Computed values

We ran r2SCAN+rVV10 on the calcium zinc phosphide CaZn2P2 (P-3m1, No. 164) and found that its atomic volume is 18.8 Å³ per atom. Measurements on it find a volume of 19.31 Å³/atom (diffraction).
When the silver cadmium aluminum sulfide AgCd2AlS4 (Pmn2_1, No. 31) (temperature: 600, bands: hse06, carriers: holes, doping: 19) is calculated with strained cells' levels (r2SCAN, without spin-orbit coupling), the hole deformation potential Ξh is 1.4 eV.
When the lithium tantalum oxide Li2Ta4O11 (R-3c, No. 167) is calculated with Meep, on r2SCAN with the gap of HSE06, the efficiency of one zone of a flat lens at a wavelength of 532 nm is 33.9 %.
When half-Heusler NbRuSb (F-43m) is calculated with r2SCAN with independent particles and HSE06's gap, at long wavelengths, the Δn(ω→0) in the IPA is 0.000 and the static refractive index in the independent-particle approximation is 4.19.
We ran r2SCAN, for the best-conducting or the mean polarisation on the zirconium tin oxide Zr6Sn2O (P4/mnc, No. 128) (remark: above a zero of ε1 at 0.44 eV that is too damped to count) and found that its Epl of the lowest plasmon mode (best-conducting or average polarization) is 16.04 eV.
We ran a model fitted to full electron-phonon transport (PBEsol, on bands fitted to HSE06's, with spin-orbit coupling) on ordered CdSe0.5S0.5 (I-42d, No. 122) (carriers: both) and found that its maximum p-type power factor (direction-averaged, from a model fitted to full matrix elements) is 9.3 μW/(cm K²).
When CdHg2S2Se (Cmc2_1, No. 36) is calculated with r2SCAN+rVV10 with the gap of HSE06, with independent particles, the maximum refractive index over all polarization directions at a wavelength of 1550 nm is 3.05.
When the lithium niobium oxide Li7NbO6 (R3, No. 146) is calculated with hybrid DFT (HSE06), the high-frequency dielectric constant is 3.25, the lowest zone-center optical phonon frequency is 184 cm-1 and the highest zone-centre phonon wavenumber with the longitudinal-optical (LO) correction is 807 cm-1.
We ran r2SCAN, from the Fermi surface on intermetallic Ag3In2 (P-3m1, No. 164) and found that its average plasma frequency is 6.50 eV.
When intermetallic TaMnPd6 (P4/mmm, No. 123) is calculated with DFT (r2SCAN) (remark: the magnetic order is undecided), the site magnetic moment (max.) is 4.28 Bohr magnetons, the magnetisation μ0M is 0.45 T, the magnitude of the spin polarisation of the Fermi-level density of states is 18 % and the FM stabilisation energy against the most favourable competing order is 3 meV per magnetic atom.
We ran r2SCAN's bands fitted to HSE06's (with spin-orbit coupling) on the lanthanum vanadium nitride LaVN3 (P1, No. 1) and found that its HSE06 band gap of the underlying bands, including spin–orbit coupling is 1.61 eV.
When intermetallic SmCuAl (P-62m, No. 189) is calculated with r2SCAN, for the best-conducting or the mean polarisation (remark: above a zero of ε1 at 1.19 eV that is too damped to count), the Epl of the lowest plasmon mode (best-conducting or average polarization) is 13.98 eV.
When the potassium indium telluride K2In2Te3 (C2/m, No. 12) is calculated with r2SCAN+rVV10, the heat of formation is -0.88 eV/atom.
We ran DFT (r2SCAN) on CaO3 (Aea2) and found that its max. principal κL (300 K, BTE, r2SCAN) is 3.15 W m-1 K-1.
When Cu6Fe2Pb3S12Zn (I-4, No. 82) is calculated with DFT (r2SCAN), the atomic volume is 20.7 Å³ per atom.
We ran HSEsol on Cu2HgS3SeSi (Cm, No. 8) and found that its computed energy band gap is 1.49 eV.
We ran Boltzmann equation in the hybrid HSE06 on Mg3CdS4 (Pmn21) (temperature: 300) and found that its average κL at room temperature (HSE06, BTE) is 9.20 W m-1 K-1, its lowest directional lattice thermal conductivity at room temperature from the Boltzmann transport equation with HSE06 is 8.32 W m-1 K-1, its κL,max/κL,min at room temperature (HSE06, BTE) is 1.16, its phonon ⟨Γ/ω⟩ at room temperature (HSE06, BTE) is 1.00 % and its wave-like tunneling fraction of κL at room temperature from the Boltzmann transport equation with HSE06 is 2.14 %.
When the mercury rhenium oxide Hg5Re2O10 (P2_1/c, No. 14) is calculated with r2SCAN+rVV10, the modulus of rigidity is 13 GPa and the E-modulus is 37 GPa.
We ran DD-r2SCANH with spin-orbit coupling on ordered Mg0.5Hg0.25Zn0.25Se (I-42m, No. 121) and found that its difference between the lowest direct and fundamental band gaps (E_dir − Eg) in DD-r2SCANH is 0.00 eV.
When the strontium lutetium platinum phosphide Sr2LuPt7P3 (I-4m2, No. 119) is calculated with DFT (r2SCAN), the theoretical density is 12.83 g cm⁻³, the energy relative to the most stable decomposition products is -48 meV per atom, the energy of cohesion is 5.57 eV/atom and the electronic DOS g(EF) is 0.31 per eV per atom.
We ran r2SCANh on HgGaAlSe4 (I-4) and found that its heat of formation is -0.76 eV/atom.
We ran a thermal average over PBEsol's bands (fitted to HSE06's) on MgAl2SiN4 (I-42m) and found that its hole transport effective mass m*σ from HSE06 bands is 2.335 m0.
When the cesium palladium sulfide Cs2Pd3S4 (Fmmm, No. 69) is calculated with r2SCAN+rVV10, the heat of formation is -0.90 eV/atom.
We ran r2SCAN+rVV10 on Cu2S3Si (Cmc2_1, No. 36) and found that its heat of formation is -0.55 eV/atom.
When the silver magnesium tin telluride Ag2MgSnTe4 (I-42m, No. 121) is calculated with DFT (r2SCAN), the net magnetization is 0.00 μ_B/atom.
We ran DFT (r2SCAN) on the (110) surface plane of palladium platinum boride PdPtB (Fdd2, No. 43) and found that its work function is 4.86 eV.
When Nb2PdS5 (C2/m) is calculated with r2SCAN, intrinsic part, bands filled at 300 K, the r²SCAN intrinsic SHC for a spin current polarized along its flow direction is 55 ħ/e S/cm and the r2SCAN SHC is -5 ħ/e S/cm.
We ran r2SCAN+rVV10 on Sr2CaAs2 (Ibam) and found that its heat of formation is -1.32 eV/atom.
When the (001) surface plane of intermetallic Er3Ni6Sn5 (Immm, No. 71) (no spin) is calculated with DFT (r2SCAN), the γ_surf is 1.09 J/m2.
When D022 Al3Ta (I4/mmm, No. 139) is calculated with r2SCAN, from the Fermi surface, the average plasma frequency is 1.90 eV.
When CdVO3Cl (Pnma) is calculated with hybrid DFT (HSE06), the computed energy band gap is 4.09 eV.
We ran r2SCAN+rVV10 on the (11-1) surface plane of aluminum chloride AlCl3 (C2/m, No. 12) and found that its γ_surf is 0.25 J/m2.